Computed values

With r2SCAN, we obtain for Cu3SbS4 (Pmn21) a formation energy of -0.3 eV per atom. Experiment gives Cu3SbS4 (I-42m) a formation enthalpy of -248 kJ/mol (powder, 298 K, EMF).

Calculations on Cs2Cu2ThS4 (C2/m) with r2SCAN yield a computed energy gap of 1.3 eV.

With r2SCAN, we obtain for a CaGa2S4(011) slab (Cccm) an E_vac − E_VBM of 6.8 eV.

Calculations on LaRuGa2 (Pnma) with r2SCAN+rVV10 yield an elastic shear modulus of 42 GPa and a Young's modulus of 112 GPa.

With r2SCAN, we obtain for interstitial O in TaRh4Zn3 (P4/mmm) a binding energy Eb of one inserted O atom of -0.16 eV, a volume change on inserting one O atom of 10.3 Å^3 and a change in the cell's net magnetic moment due to a single oxygen interstitial of 0.00 Bohr magnetons.

With r2SCAN, we obtain for MgCdZn2O4 (I-42m) an elastic shear modulus of 35 GPa and a Young's modulus of 96 GPa.

Calculations on NaCl-type BaS with HSE06 yield a computed energy gap of 3.1 eV. In the lab, it shows a band gap of 3.78 eV (rock salt, indirect).

With r2SCAN, we obtain for ScMn2 (Cmcm) a bulk modulus of 66 GPa.